Simulation summary

When Cd in R-3m, No. 166 is calculated with DFT (LDA), the density of states within about 0.2 eV of the Fermi level is 0.345 states/eV per atom.
When ordered In0.375Ga0.25Al0.375N in Pm, No. 6 is calculated with DFT-r2SCAN, the lattice constant a is 5.761 Å, the lattice constant b is 3.271 Å, the lattice constant c is 10.59 Å, the density is 5.633 g/cm³, the mean distance to the nearest neighbour is 1.940 Å and the β of the conventional cell is 90.07 °.
We ran DFT-r2SCAN on Li2NbSe2 in P-4m2, No. 115 ((001) biaxial strain, ε_∥ = +2.4%, ε_⊥ = 0) and found that its density of states within about 0.2 eV of the Fermi level is 0.758 states/eV per atom, its energy relative to the unstrained cell is 6.639 meV/atom and its mean in-plane stress, positive in tension is 2.176 GPa.
We ran DFT-r2SCAN on FeNiP2I2 in Pm, No. 6 (at 6 GPa) and found that its lattice constant b is 3.527 Å, its lattice constant c is 5.825 Å, its density is 6.584 g/cm³ and its mean distance to the nearest neighbour is 2.325 Å.
We ran DFT-PBEsol on HfSi3C2Ge2 in P3m1 (at 15 GPa) and found that its density of states within about 0.2 eV of the Fermi level is 0.260 states/eV per atom.
We ran PBE0@PBE on cubic CaZrO3 (keeping the SrZrO3 lattice) and found that its calculated band gap is 5.89 eV.
In experiments on BaSnO3 (Pm-3m), the longitudinal speed of sound is 6150 m/s (cubic, single crystal, 298 K), the transverse speed of sound is 3814 m/s (cubic, ceramic, ultrasonic pulse-echo) and the Debye temperature is 522 K (polycrystal, 95% dense, from elastic constants, ultrasonic pulse-echo sound speeds). When cubic BaSnO3 in Pm-3m (started as Pm-3m) is calculated with DFT-PBE (remark: doubtful), the longitudinal speed of sound in a polycrystal is 5.911 km/s, the transverse speed of sound in a polycrystal is 3.588 km/s and the elastic Debye temperature is 477.9 K.
We ran revPBE on ordered Cd0.4Zn0.6Se0.8Te0.2 in Imm2, No. 44 (under biaxial strain of -1.5% in the (001) plane) and found that its volume is 28.4 Å³/atom.
When Al2GaP3 in Cc, No. 9 ((001) biaxial strain, ε_∥ = +3%, ε_⊥ = 0) is calculated with DFT-PBEsol, the energy relative to the unstrained cell is 22.51 meV/atom and the mean in-plane stress, positive in tension is 5.621 GPa.
In experiments on CdF2 (Fm-3m), the static permittivity is 8.33 (300 K, at 0.1-10 MHz). When cubic CdF2 is calculated with DFT (LDA), the static dielectric constant is 7.6.
As measured, CaB2SnO6 (nordenskioldine, dolomite type, R-3) at ambient pressure has a density of 4.22 g/cm³ (calculated from cell, X-ray). As measured, CaB2SnO6 (nordenskioldite, dolomite type, R-3) at ambient pressure has a = 4.858, c = 16.08 Å. We ran DFT-PBE on CaB2SnO6 in R-3 (at 8 GPa) and found that its lattice constant a is 4.852 Å, its lattice constant c is 15.70 Å, its density is 4.301 g/cm³, its mean distance to the nearest neighbour is 1.540 Å, its shortest distance from Ca to its first shell of neighbours is 2.322 Å and its longest distance from Ca to its first shell of neighbours is 2.322 Å.
We ran PBE0@PBE on ordered LiTa0.5Nb0.5O3 in C2, No. 5 (+2% axial strain along [010] at fixed cross-section) and found that its calculated band gap is 6.46 eV.
We ran DFT-PBEsol on ZrWMo4N6 in P3m1 (at 2 GPa) and found that its change in volume is -0.560 %.
We ran DFT (LDA) on Ge2SbScTe5 in P3m1 (+3.6% biaxial strain in the (0001) plane) and found that its volume is 29.0 Å³/atom.
We ran DFT-r2SCAN on MgSiN2 in P3m1, No. 156 (keeping the MgGeN2 lattice) and found that its mean distance to the nearest neighbour is 1.820 Å and its mean distance from the Si site to its first shell of neighbours is 1.653 Å.
When PdPtTe2 in R3m, No. 160 is calculated with DFT (LDA), the volume is 21.9 Å³/atom.
As measured, PbBr2 (Pnma) has a band gap of 4.1 eV (8 K, two-photon excitation spectroscopy). We ran DFT (LDA) on PbBr2 in P6_3mc, No. 186 and found that its calculated band gap is 2.29 eV.
We ran DFT-PBE on Cu2AlGaO4 in P-3m1 and found that its formation energy is -1.66 eV/atom.
We ran GFN1-xTB (tight binding) on γ-AgI (starting from the zincblende phase) and found that its energy relative to the P4/nmm structure is -197.8 meV/atom.
We ran DFT (LDA) on Sn3Ge4C in P3m1, No. 156 (under biaxial strain of -2.25% in the (10-10) plane) and found that its volume is 22.0 Å³/atom.
We ran DFT-PBEsol on Ag4PdNiSn2 in Pm, No. 6 (under biaxial strain of -2% in the (001) plane) and found that its volume is 16.5 Å³/atom.
When ordered W0.5Mo0.5S1.5Se0.5 in Cm, No. 8 (under biaxial strain of -2% in the (100) plane) is calculated with PET-MAD-S 1.6+D3(BJ) (machine-learned potential), the energy relative to the unstrained cell is 13.03 meV/atom and the mean in-plane stress, positive in tension is -5.632 GPa.
When Ti2WPtSi4 in Pm, No. 6 (at 4 GPa) is calculated with DFT-PBEsol, the volume is 14.3 Å³/atom.
We ran rigid-ion Morse (force field) on gamma-LiAlO2 (under biaxial strain of +1.6% in the (001) plane) and found that its energy relative to the unstrained cell is 1.777 meV/atom and its mean in-plane stress, positive in tension is 1.830 GPa.
When LiCa3MgB3N6 in R-3m, No. 166 (under biaxial strain of +1.2% in the (0001) plane) is calculated with SevenNet-l3i5+D3(BJ) (machine-learned potential), the energy relative to the unstrained cell is 1.977 meV/atom and the mean in-plane stress, positive in tension is 2.206 GPa.
We ran DFT-PBEsol on ThCoGa4 in Cmcm, No. 63 and found that its formation energy is -0.53 eV/atom.
We ran DFT-PBEsol on MgZn5O6 in P3m1, No. 156 (under biaxial strain of -2% in the (0001) plane) and found that its volume is 11.6 Å³/atom.
We ran DFT (LDA) on ordered K0.5Li0.5TaO3 in Pmm2, No. 25 and found that its calculated smallest direct gap is 2.196 eV.
We ran PW91 on cubic perovskite CsSnF3 and found that its calculated smallest direct gap is 1.755 eV.
Experiment gives NiSi3P4 (I-42m) at ambient pressure a = 5.16, c = 10.35 Å (diffraction). We ran DFT-PBE on NiSi3P4 in I-42m, No. 121 (at 6 GPa) and found that its lattice constant a is 5.116 Å, its lattice constant c is 10.26 Å, its density is 3.298 g/cm³, its mean distance to the nearest neighbour is 2.177 Å, its shortest distance from Ni to its first shell of neighbours is 2.135 Å and its longest distance from Ni to its first shell of neighbours is 2.135 Å.
We ran DFT-r2SCAN on MnFePtNi in Pmm2 and found that its density of states within about 0.4 eV of the Fermi level is 0.607 states/eV per atom and its largest spin moment on one atom is 3.865 μB.
When ordered In0.625Al0.375P0.5As0.5 in Cm, No. 8 is calculated with SevenNet-l3i5+D3(BJ) (machine-learned potential), the elastic Debye temperature is 293.7 K.